DFT results

compound	space group	system	method	remark	V/N [Å³/atom]	measured
La-Rh-Cu compound LaRh2Cu4	I4/mmm, No. 139	-	r2SCAN	-	15.1	-
chromium(III) nitride	I4/mmm, No. 139	-	HSE06	-	8.9	CrN (Fm-3m): volume = 8.92 Å³/atom (diffraction)
Mg2Zn4SSe2Te3	Pm, No. 6	-	PBEsol	-	25.9	-
CsRbTeF6	P3	-	r2SCAN	-	18.8	-
Mg-Ni-In compound MgNiIn	I4mm, No. 107	-	PBEsol	-	16.4	-
rock-salt strontium monoxide	Fm-3m, No. 225	+0.5% uniaxial strain along [110]	rigid-ion Morse (force field)	-	17.1	unstrained SrO (Fm-3m): volume = 17.19 Å³/atom (298 K, diffraction)
BeCd2Zn3Te6 (beryllium cadmium zinc telluride)	P3m1, No. 156	-	r2SCAN	-	29.7	-
NaLuPo2	R-3m, No. 166	+1.6% uniaxial strain along [11-20]	PET-MAD-S 1.6 (machine-learned potential)	-	32.6	-
barium fluorogermanate	Fm-3m, No. 225	-	SCAN+rVV10	-	20.8	BaGeF6 (R-3m): volume = 13.63 Å³/atom (diffraction)
Cr-Al compound CrAl3	I4/mmm, No. 139	-	HSE06	not the ground state; doubtful	15.2	-
Ba3SiSe3SO	Cm, No. 8	-	LDA	-	28.0	-
Li3Rh6SiGe2	Immm, No. 71	-	PBEsol	-	12.2	-
Nb6Ga2C (niobium gallium carbide)	P4/mmm, No. 123	-	MACE-MPA-0 (machine-learned potential)	-	16.1	-
Al5P4As	I-4m2, No. 119	at 4 GPa	PBEsol	-	20.0	-
Ge2AsP	I41md, No. 109	-	SevenNet-0 (machine-learned potential)	-	20.3	-
CsK3Se2 (cesium potassium selenide)	P-4m2, No. 115	-	PBEsol	-	39.9	-
hcp hafnium metal	-	+1% biaxial strain in the (10-10) plane	rMS-RPBEl	-	22.3	unstrained Hf (P63/mmc): volume = 22.35 Å³/atom (diffraction)
ZnSc2SSe3	P1	-	r2SCAN	-	27.3	-
white P	P-1	at 1 GPa	rVV10	-	24.2	P (P-1) at ambient pressure: volume = 26.47 Å³/atom (158 K, diffraction)
V-Ga compound VGa	Cmcm, No. 63	+0.75% biaxial strain in the (001) plane	r2SCAN	-	14.0	-
D019 MoCo3	P63/mmc	-	PBEsol	-	11.1	volume = 11.69 Å³/atom (diffraction)
Zr4P3N	Pm-3m, No. 221	-	PBEsol	-	16.5	-
CaRhMnSi2 (calcium rhodium manganese silicide)	I-4m2, No. 119	-	optB88-vdW	-	16.6	-
Cs2Al2N2S	C2/m, No. 12	-	PBEsol	-	20.3	-
C54 titanium disilicide	Fddd, No. 70	-	AM05	-	13.7	volume = 14.14 Å³/atom (diffraction)
Hg3ZnSeTe3	Pmm2, No. 25	-	rev-vdW-DF2	-	33.4	-
M-YTaO4	C2/c	at 4.5 GPa	MACE-MPA-0 (machine-learned potential)	-	12.3	YTaO4 (P2/c) at ambient pressure: volume = 12.25 Å³/atom (diffraction)
CsRb2InBr4 (cesium rubidium indium bromide)	P2/m, No. 10	-	SCAN+rVV10	-	40.7	-
Hf-Zr-Ru-Sn compound HfZrRu2Sn2	P-4m2, No. 115	-	r2SCAN+SOC	-	21.1	-
Ga4C3	R-3m	-	HSE06	-	12.3	-
KN3	R-3m	-	HSE06	-	20.9	KN3 (I4/mcm): volume = 16.62 Å³/atom (diffraction)
Cs4BeBi2	R-3m	-	PET-OMat-S (machine-learned potential)	-	54.5	-